Simulation summary

formula & space group & system & observed & method & volume per atom [Å³/atom] \\
\hline
BeZn4SSe4 & R3m & - & - & r2SCAN+rVV10 & 20.7 \\
L12 NbRu3 & Pm-3m & -2.4% biaxial strain in the (111) plane & - & optB88-vdW & 14.3 \\
N & C2/c & -2% uniaxial strain along [001] & - & rev-vdW-DF2 & 21.0 \\
Ru5Ge & P2/m & +2% uniaxial strain along [010] & - & r2SCAN+SOC & 13.9 \\
chalcopyrite LiInS2 & I-42d & - & LiInS2 (Pna21): volume = 22.43 Å³/atom (diffraction) & PET-OMAD-S (machine-learned potential) & 22.4 \\
LaPtAsO & P4/nmm & - & - & mBEEF & 18.6 \\
ordered Sn0.25Si0.75 & Pmn2_1 & - & - & vdW-DF3-opt2 & 23.7 \\
BaAl2Ga2 & I4/mmm & - & - & TM & 21.7 \\
BeZnTe2 & I-42d & - & - & PET-MAD-S 1.6 (machine-learned potential) & 25.5 \\
ordered ZrTaSi0.5Ge0.5 & Imma & - & - & r2SCAN+SOC & 18.4 \\
HgO & Pm-3n & - & HgO (Imm2): volume = 16.13 Å³/atom (diffraction) & PET-OMAD-S (machine-learned potential) & 21.6 \\
TaRhPt & P6_3/mmc & - & - & r²SCAN & 15.7 \\